Simulation summary

- NbZrC2 (P3m1): WC theoretical band gap 0.00 eV
- monoclinic InN6Sc5 (No. 12): HSE06 theoretical band gap 1.43 eV
- fluorite CdF2 (Fm-3m), -1.5% uniaxial strain along [110]: HSE06@PBE theoretical band gap 5.11 eV [measured: unstrained CdF2 (Fm-3m): band gap 7.8 eV (an indirect gap, at an unstated temperature)]
- monoclinic AuF4K2 (No. 12): r2SCAN theoretical band gap 0.00 eV
- hexagonal MnTe (No. 194), under +1.5% shear between [0001] and [1-100]: rSCAN (remark: doubtful: so small a gap may close between the k-points) theoretical band gap 0.08 eV [measured: unstrained MnTe (NiAs type, P63/mmc): optical gap 1.3 eV (bulk, p-d transition)]
- tetragonal AgIn2 (No. 139), under 1 GPa pressure: LDA theoretical band gap 0.00 eV [measured: AgIn2 (C16, I4/mcm) at ambient pressure: band gap 0 eV (a metal, no gap)]
- Sb2Te3, sheet, -1.5% biaxial strain in its plane: r2SCAN theoretical band gap 1.02 eV
- monoclinic PtS4Zr (No. 10), +3% [010] uniaxial strain: HSE03 theoretical band gap 0.93 eV
- orthorhombic BFe (No. 62), (001)-plane biaxial strain: -1.5%: PBEsol theoretical band gap 0.00 eV [measured: unstrained BFe (Pnma): band gap 0 eV (a metal, no gap)]
- trigonal CrN2W (No. 164), +1% [0001] uniaxial strain: revTPSS (remark: doubtful) theoretical band gap 0.00 eV
- hexagonal S2W (No. 194), ε = +3% along [11-20], all other strain components zero: GW (G0W0 from PBE) theoretical band gap 1.34 eV [measured: unstrained S2W (2H, P63/mmc): band gap 1.3 eV (indirect)]
- rhombohedral Li2O6TaV (No. 146), in the Li2NbTaO6 lattice: r2SCAN theoretical band gap 3.04 eV